Calculated properties

With PBEsol, we obtain for metacinnabar (mercury sulfide) (remark: without LO-TO splitting) a top optical phonon of 171 cm-1. As measured, HgS (F-43m) has a highest zone-centre phonon of 177 cm⁻¹ (film, optical spectra).
Calculations on CsCl-type cobalt aluminide (uniaxial strain ε = +1.5% along [110]) with SevenNet-l3i5 (machine-learned potential) (remark: without LO-TO splitting) yield a top optical phonon of 309 cm-1.
Calculations on cubic lanthanum dihydride ((001) biaxial strain, ε = -1%) with r²SCAN (remark: without LO-TO splitting) yield a top optical phonon of 971 cm-1.
With SCAN, we obtain for InAl₂P₂As [I4̄m2] (remark: without LO-TO splitting) a top optical phonon of 432 cm-1.
Calculations on L12 ScGa₃ ((111) biaxial strain, ε = -0.75%) with PBE (remark: without LO-TO splitting) yield a top optical phonon of 244 cm-1.
With PBEsol, we obtain for TiNiSn (titanium nickel tin) [F4̄3m] (same cell size and shape as HfNiSn) (remark: without LO-TO splitting) a top optical phonon of 216 cm-1. In experiments on unstrained TiNiSn (F-43m), the highest zone-centre phonon is 255 cm⁻¹ (Raman spectroscopy).
Calculations on WC-type vanadium nitride with PBEsol (remark: without LO-TO splitting) yield a top optical phonon of 611 cm-1.
With PBEsol, we obtain for RbN₃ (rubidium azide) [P4/mmm] (remark: without LO-TO splitting) a top optical phonon of 2159 cm-1. In experiments on RbN3 (I4/mcm), the highest zone-centre phonon is 2008 cm⁻¹ (infrared).
With PBEsol, we obtain for Mg₂Si (magnesium silicide) [Fm3̄m] (remark: without LO-TO splitting) a top optical phonon of 282 cm-1. Experimentally, it has a highest zone-centre phonon of 266.9 cm⁻¹ (300 K, infrared-active TO mode).
With PBEsol, we obtain for cubic perovskite potassium tantalate (under an applied pressure of 5 GPa) (remark: without LO-TO splitting) a top optical phonon of 566 cm-1. When KTaO3 (Pm-3m) at ambient pressure is measured, the highest zone-centre phonon is 543 cm⁻¹ (powder, 300 K, infrared reflectivity).
With PBEsol, we obtain for c-boron phosphide (under an applied pressure of 10 GPa) (remark: without LO-TO splitting) a top optical phonon of 854 cm-1. Experimentally, BP (zinc blende, F-43m) at ambient pressure has a highest zone-centre phonon of 794 cm⁻¹ (300 K, Raman scattering).
With PBEsol, we obtain for rock-salt scandium monosulfide [Fm3̄m] (remark: without LO-TO splitting) a top optical phonon of 326 cm-1.
Calculations on HgBeS₂ [R3m] with PET-OMAD-S (machine-learned potential) (remark: without LO-TO splitting) yield a top optical phonon of 592 cm-1.
Calculations on Ti3InGe [Pm-3m] with PET-OMAD-S (machine-learned potential) (remark: without LO-TO splitting) yield a top optical phonon of 477 cm-1.
With PBEsol, we obtain for 2H-silicon carbide [P6₃mc] (under +1.5% shear between [0001] and [112̄0]) (remark: without LO-TO splitting) a top optical phonon of 827 cm-1. Measurements on unstrained SiC (3-layer polytype, F-43m) find a highest zone-centre phonon of 795 cm⁻¹ (Raman).
Calculations on B2 RuAl [Pm-3m] (at 3 GPa) with PET-OMAD-S (machine-learned potential) (remark: without LO-TO splitting) yield a top optical phonon of 326 cm-1.